Computed values

With MACE-MPA-0 (machine-learned potential), we obtain for La3Au3As4 (No. 220) a VRH shear modulus G of 24.42 GPa, a Young's modulus E in the Hill approximation of 65.81 GPa, an elastic stiffness constant C11 of 107.5 GPa, an elastic stiffness constant C12 of 54.11 GPa, an elastic stiffness constant C44 of 23.02 GPa and a polycrystalline Poisson's ratio ν (Hill average) of 0.347. With HSE06@PBE, we obtain for ordered Ta1.5Nb0.5O5 (No. 6) (ε_[001] = +1%, uniaxial) a computed energy band gap of 3.73 eV. With PET-OMAD-S (machine-learned potential), we obtain for AuCuSn2 (No. 164) (remark: without LO-TO splitting) a highest phonon wavenumber at q = 0 (without LO–TO splitting) of 209 cm-1. With DFT-PBEsol, we obtain for a free-standing 2D crystal of SnZnSSe (remark: doubtful) an IP of 4.90 eV. With DFT-PBE, we obtain for In3PSb2 (No. 139) a mean atomic volume of 26.6 Å³ per atom. Calculations on GaAl2N3 (No. 156) with DFT-PBEsol yield a computed energy band gap of 2.95 eV. As measured, GaAl2N3 (alloy, P63mc) has a band gap of 4.87 eV (film, optical transmittance and reflectance). Calculations on MnFe2Co4Ni5 (No. 47) (at p = 12 GPa) with AM05 yield a computed energy band gap of 0.00 eV. Calculations on cubic CsPbBr3 (No. 221) (strained +4.5% in shear between [110] and [001]) with PBEsol+D3(BJ) yield a reciprocal of the direction-averaged inverse hole effective mass of 0.146 m_0. In experiments on unstrained CsPbBr3 (Pnma), the hole mass is 0.24 m_e (single crystal, angle-resolved photoelectron spectroscopy). Calculations on PbHgSTe (Pmm2) with DFT (LDA) (remark: doubtful: it includes the strain energy of another functional's geometry) yield a ΔE_f of -0.21 eV/atom. Calculations on BiGaO2Te (No. 107) (fixed BiInO2Te cell) with DFT-HSE06 yield a computed energy band gap of 0.00 eV. With DFT (LDA), we obtain for Pb2HfSnO6 (No. 107) a reciprocal of the direction-averaged inverse hole effective mass of 0.660 m_0. Calculations on wurtzite ZnO with DFT (LDA) yield a VRH shear modulus G of 43.55 GPa, a Young's modulus E in the Hill approximation of 119.9 GPa, an elastic stiffness constant C11 of 223.2 GPa, an elastic stiffness constant C12 of 139.1 GPa and an elastic stiffness constant C13 of 123.5 GPa. Experimentally, ZnO (P63mc) has a shear modulus of 45.5 GPa (single crystal, 298 K), a Young's modulus of 127 GPa, a C11 of 209.7 GPa (single crystal, 300 K), a C12 of 121 GPa (wurtzite) and a C13 of 105.1 GPa (zincite, single crystal, 298 K). With r²SCAN+D3(BJ)-ATM, we obtain for ordered Al0.5Ga0.5VSe4 (No. 5) ((001) in-plane biaxial strain of +1.5%) (remark: doubtful: it includes the strain energy of another functional's geometry) a strain energy of -1.037 meV atom⁻¹. With DFT-r2SCAN, we obtain for ordered HTa0.5Nb0.5Se3 (No. 225) (at p = 4 GPa) a mean atomic volume of 23.7 Å³ per atom. With DFT-r2SCAN, we obtain for Si2GeO6 (No. 21) a cell parameter a of 5.120 Å, a lattice parameter b of 9.025 Å, a c of 5.658 Å, a density of 2.856 g/cm³, a mean NN distance of 1.623 Å and a minimum first-shell coordination distance d_min of Si of 1.607 Å. Calculations on Fe3PtNi8 (Pmmm) (-1.5% biaxial strain in the (001) plane) with DFT-PBEsol yield a magnetic moment per atom of 1.13 μ_B/atom.